DFT results

NdWN<sub>3</sub> (Pna2<sub>1</sub>) | DFT-r2SCAN | atomic volume 12.6 Å³/atom
YBi3Te6 (R-3m) | r²SCAN+rVV10 | atomic volume 35.1 Å³/atom
Cs<sub>6</sub>MnFeO<sub>6</sub> (P2<sub>1</sub>) | r²SCAN+U | atomic volume 23.6 Å³/atom
In<sub>2</sub>Ta<sub>3</sub>Se<sub>6</sub> (P-6m2) | rev-vdW-DF2 | atomic volume 22.6 Å³/atom
VMnCo4Ge2 (P4/mmm) | DFT-r2SCAN | atomic volume 11.7 Å³/atom
Cs<sub>2</sub>Ag<sub>3</sub> (Immm) | DFT-PBEsol | atomic volume 32.0 Å³/atom
AuO (Pbcn) | DFT-r2SCAN | atomic volume 14.8 Å³/atom
Pa<sub>2</sub>NiB<sub>10</sub> (Pbam) | DFT-r2SCAN | atomic volume 9.6 Å³/atom
NaSrCu2Sb2 (P-3m1) | r²SCAN+rVV10 | atomic volume 24.7 Å³/atom
LiZn<sub>4</sub>GaN<sub>4</sub> (C2) | DFT-HSE06 | atomic volume 11.2 Å³/atom
AuBe2 (P63/mmc) | DFT-r2SCAN | atomic volume 10.9 Å³/atom
delta-UO<sub>3</sub> | DFT-r2SCAN | atomic volume 17.7 Å³/atom [experiment: volume 17.82 Å³/atom (diffraction)]
HgIn<sub>4</sub>S<sub>6</sub> (C2/m) | r²SCAN+rVV10 | atomic volume 21.9 Å³/atom
KLaP2S6 (P21/c) | r²SCAN+rVV10 | atomic volume 24.0 Å³/atom [experiment: volume 24.10 Å³/atom (169 K, diffraction)]
Mg<sub>3</sub>H<sub>4</sub>O (R-3m) | r²SCAN+rVV10 | atomic volume 10.3 Å³/atom
BeAl<sub>3</sub>As<sub>3</sub>Te (Pmn2<sub>1</sub>) | HSEsol | atomic volume 22.4 Å³/atom
SrNiH<sub>3</sub> (P6<sub>3</sub>/mmc) | DFT-r2SCAN | atomic volume 10.1 Å³/atom
Ag<sub>3</sub>BiO<sub>3</sub> (R3c) | optB86b-vdW | atomic volume 16.7 Å³/atom [experiment: Ag3BiO3 (I41): volume 15.83 Å³/atom (diffraction)]
Cu<sub>2</sub>MgGeO<sub>4</sub> (P2/m) | DFT-PBEsol | atomic volume 10.9 Å³/atom
K<sub>2</sub>ThCl<sub>6</sub> (P-62m) | r²SCAN+rVV10 | atomic volume 25.8 Å³/atom
LiSe (C2/m) | r²SCAN+D4 | atomic volume 21.8 Å³/atom
RbAgSe<sub>2</sub> (P4/mbm) | r²SCAN+rVV10 | atomic volume 29.1 Å³/atom
YThH<sub>4</sub> (I4<sub>1</sub>/amd) | DFT-PBEsol | atomic volume 12.4 Å³/atom
Cs<sub>2</sub>RbTlCu<sub>4</sub>Ge<sub>4</sub>Se<sub>12</sub> (P4cc) | DFT-HSE06 | atomic volume 30.8 Å³/atom